formula & symmetry & case & functional & result & measured \\
\hline
Cs$_2$Ba$_2$O$_3$ & #166 & (0001) slab & r2SCAN & surface energy γ 0.0 J/m2 & - \\
SrZnSn$_2$ & #11 & (10$\bar{1}$) slab & r2SCAN & work function 3.0 eV & - \\
BaAl$_4$S$_7$ & #31 & - & r²SCAN+rVV10 & volume per atom 23 Å³/atom & volume = 22.61 Å³/atom (293 K, diffraction) \\
Li2MnSiS4 & I-4 & - & HSE06 & calculated band-gap energy 3.9 eV & - \\
Cu$_2$CdGeTeSe$_3$ & #8 & - & HSE06 & calculated smallest direct gap 0.79 eV; calculated SOC-corrected band gap 0.67 eV & - \\
Cu3SiO4 & Cmme & - & r²SCAN+U & maximum altermagnetic spin splitting 0.17 eV; mean altermagnetic band splitting 0.026 eV; energy gain of the most stable altermagnetic configuration over the lowest non-altermagnetic one 0.3 meV per magnetic atom & - \\
LiNbO3-type MgSnO$_3$ & - & - & a learned potential, quasi-harmonic to first order, on a structure that the potential relaxed and DFT didn't & MLIP-predicted CLTE at T = 300 K, averaged over the three axes 6.4 ×10⁻⁶ K⁻¹; mean α$_L$ (ML potential, 300–1000 K) 8.2 ×10⁻⁶ K⁻¹; average Grüneisen parameter at 300 K from a machine-learning potential 1.25; constant-volume temperature derivative of pressure at 300 K from a machine-learned force field 3.48 MPa/K; axial thermal expansivity along a at T = 300 K using a machine-learned force field 6.6 ×10⁻⁶ K⁻¹; linear thermal expansion coefficient along the b axis at 300 K from a machine-learned potential 6.6 ×10⁻⁶ K⁻¹ & - \\
Heusler Co$_2$NbGa & - & (211) slab & r2SCAN & work function 4.0 eV & - \\
BaTi$_2$O$_5$ & #62 & - & HSE06 & calculated band-gap energy 4.5 eV & BaTi2O5 (C2): band gap = 3.4 eV (single crystal, optical absorption edge) \\
rhombohedral Mn$_5$Al$_8$ & - & (02$\bar{2}$1) slab & r2SCAN & surface energy γ 1.5 J/m2 & - \\
YCu$_2$Ge$_2$ & #139 & - & r2SCAN & volume per atom 17 Å³/atom & - \\
Mn$_3$SnC & #221 & - & r2SCAN & volume per atom 14 Å³/atom & - \\
Cr$_3$Se$_8$ & #148 & - & r2SCAN & magnetization μ_0M (r2SCAN) 0.41 T; magnetocrystalline anisotropy field from self-consistent r2SCAN calculations 4.0 T; (BH)max upper limit (r2SCAN, self-consistent) 33 kJ/m³; κ (magnetic hardness, r2SCAN, self-consistent) 2.21 & - \\
Nb$_5$CuSn$_3$ & #193 & - & r2SCAN & shear modulus G 92 GPa; Young's modulus (Y) 232 GPa & - \\
Sc3In5TaO14 & P321 & - & PBEsol & D$_{calc}$ 6.19 g/cm³; signed distance to the hull of all other phases (positive above) 282 meV atom⁻¹; density of states at the Fermi level 0.04 per eV per atom & - \\
Fe$_3$Co & #123 & (211) slab & r2SCAN & surface energy γ 2.9 J/m2 & - \\